DFT results

BaGaSnH (space group P3m1) was studied in DFT-PBEsol, where its mean atomic volume equals 23.3 Å3/atom.
Mo2SiGe3 (space group Amm2) was studied in PET-MAD-S 1.6 (machine-learned potential), where its mean atomic volume equals 14.6 Å3/atom.
ZnCdGa2O5 (space group R3m) (2:2 superlattice) was studied in DFT-PBEsol, where its mean atomic volume equals 11.8 Å3/atom.
Within hybrid DFT (HSE06), Ba2MoWO8 (space group I-4) (1:1 superlattice) is found to have a mean atomic volume of 16.9 Å3/atom.
Within PET-OMAD-S (machine-learned potential), MoAsP (space group Pca21) (2 + 2 superlattice) is found to have a mean atomic volume of 15.5 Å3/atom.
BaSrPb4 (space group P2/m) (1:1 superlattice) was studied in vdW-DF2, where its mean atomic volume equals 40.8 Å3/atom.
Within HSE06+D3, IrTeF (space group P3m1) is found to have a mean atomic volume of 18.9 Å3/atom.
Ag2ZnCdInGa (space group Pm) (2 + 2 superlattice) was studied in HSEsol (remark: doubtful: the cells may differ in a second way, such as a distortion that only some of them made, so their differences needn't come from the stated change), where its mean atomic volume equals 18.3 Å3/atom.
Ti4GeBCP (space group P-6m2) (2:2 superlattice) was studied in PET-OMat-S (machine-learned potential), where its mean atomic volume equals 13.5 Å3/atom.
Nb2B3 (space group Cmcm) was studied in DFT-PBEsol, where its mean atomic volume equals 9.9 Å3/atom.
Within N12, La2FeRuAl6 (space group P4/mmm) (2 + 2 superlattice) is found to have a mean atomic volume of 19.4 Å3/atom.
MgCu2-type ZrV2 was studied in vdW-DF2, where its mean atomic volume equals 17.5 Å3/atom. Measurements on ZrV2 (Fd-3m) find a volume of 17.01 Å³/atom (diffraction).